Compound	Symmetry	Method	Result	measured
TiIrGe	P-6m2	MACE-MPA-0 (machine-learned potential)	elastic Debye temperature 327.6 K	TiIrGe (Pnma): Debye temperature = 399 K (polycrystal, calorimetric, T^3 term of low-temperature specific heat)
IrBa<sub>2</sub>C<sub>6</sub>	Fm-3m	MACE-MPA-0 (machine-learned potential)	elastic constant C11 -154.6 GPa; elastic constant C12 162.1 GPa; elastic constant C44 2.13 GPa	-